Q: What does DFT (PBEsol) give for w-BN [P63mc] (-1.2% biaxial strain in the (10-10) plane)?
A: The c-axis length is 4.154 Å, the density is 3.579 g cm⁻³, the average distance from each atom to its closest neighbor is 1.548 Å, the shortest B nearest-neighbour distance is 1.548 Å, the largest B–ligand distance in the first coordination shell is 1.558 Å and the (10-10) out-of-plane strain is 0.257 %.
In the lab, unstrained BN (hexagonal, P63mc) shows c = 6.661 Å. In the lab, unstrained BN (wurtzite, P63mc) shows a density of 3.48 g/cm³ (300 K).

Q: What does DFT (PBEsol) give for vacancy-ordered double perovskite Rb2TeBr6 [Fm-3m]?
A: The incompressibility is 13 GPa.
Experiment gives it a bulk modulus of 15.2 GPa (by x-ray diffraction under pressure, on a powder).

Q: What does DFT (PBEsol) give for RhCuIn2 [No. 123]?
A: The density of states within about 0.2 eV of the Fermi energy is 0.460 states/eV per atom, the average band velocity magnitude at E_F is 5.710 10⁵ m/s, the Hill-averaged shear modulus G_H is 27.40 GPa, the polycrystalline Young's modulus (Hill) is 76.86 GPa, the single-crystal elastic constant C11 is 140.6 GPa and the single-crystal elastic constant C12 is 125.5 GPa.

Task: estimate the MACE-MPA-0 (machine-learned potential) result for fluorite-type mercury difluoride (-0.8% axial strain in the [111] direction).
Answer: atomic volume 15.2 A^3/atom
Experiment gives unstrained HgF2 (Fm-3m) a volume of 14.17 Å³/atom (diffraction).

Q: What does PET-MAD-S 1.6 (machine-learned potential) give for wurtzite GaN [P63mc] (-0.75% biaxial strain in the (0001) plane)?
A: The atomic volume is 11.2 A^3/atom.
In the lab, unstrained GaN (P63mc) shows a volume of 11.52 Å³/atom (diffraction).

Task: estimate the DFT (PBEsol) result for TaNbCN [No. 25].
Answer: atomic volume 10.9 A^3/atom

Q: What does r2SCAN meta-GGA give for PdTe2 (palladium ditelluride) [No. 164] (+2.4% isotropic strain within the (0001) plane)?
A: The atomic volume is 25.6 A^3/atom.
When unstrained PdTe2 (P-3m1) is measured, the volume is 23.90 Å³/atom (113 K, diffraction).

Q: What does r2SCAN meta-GGA give for rock-salt magnesium monosulfide [No. 225] (+1% axial strain in the [001] direction)?
A: The atomic volume is 17.6 A^3/atom.
In the lab, unstrained MgS (Fm-3m) shows a volume of 17.61 Å³/atom (diffraction).

Q: What does MACE-MPA-0 (machine-learned potential) give for TaN (tantalum(III) nitride) [No. 186] (remark: doubtful: it relaxed to a cell whose proportions differ from the given one's by over 8%)?
A: The energy relative to the WC-type phase is 264.5 meV atom⁻¹.

Task: estimate the PET-MAD-S 1.6+D3(BJ) (machine-learned potential) result for B3N2As [I-4m2] (-1% uniaxial strain along [100]).
Answer: atomic volume 7.9 A^3/atom

Task: estimate the r2SCAN meta-GGA result for LaAg3B2 [P6/mmm] (remark: without LO-TO splitting).
Answer: maximum zone-center phonon frequency (no LO-TO splitting) 410 cm^-1

Q: What does DFT (PBEsol) give for defect chalcopyrite HgAl2Te4?
A: The density is 5.728 g cm⁻³, the average distance from each atom to its closest neighbor is 2.663 Å, the length of lattice vector a is 6.129 Å, the c-axis length is 11.80 Å and the Te-site bond length averaged over the 3 nearest neighbours is 2.700 Å.
In the lab, it shows a density of 5.81 g/cm³ (defect chalcopyrite (uncertain)) and a = 6.004, c = 12.11 Å (defect chalcopyrite, 298 K, structure assignment uncertain).